Calculated properties

- LiAg3I4 (I-42m), +2% biaxial strain in the (001) plane: HSE06 computed band-gap energy 3.03 eV
- RbK2H2F (I4/mmm): HSE06 computed band-gap energy 4.88 eV
- Fe3CoS4 (I-42m): rVV10 computed band-gap energy 0.00 eV
- Cd2Zn3S2Se3 (Imm2), -2.25% uniaxial strain along [010], other dimensions held: HSE06 computed band-gap energy 2.13 eV
- Tl3VS4 (thallium vanadium sulfide) (I-43m): SCAN0 computed band-gap energy 3.84 eV; vs experiment: optical gap 1.8 eV (optical transmittance edge)
- cubic BaSnO3 (Pm-3m): RS-DDH computed band-gap energy 3.05 eV; vs experiment: band gap 2.95 eV (cubic perovskite, single crystal, optical transmission)
- MgBeGe2As4 (I-4): r2SCAN computed band-gap energy 0.90 eV
- Sc3ZrAs2 (P-4m2): HSEsol+SOC computed band-gap energy 0.00 eV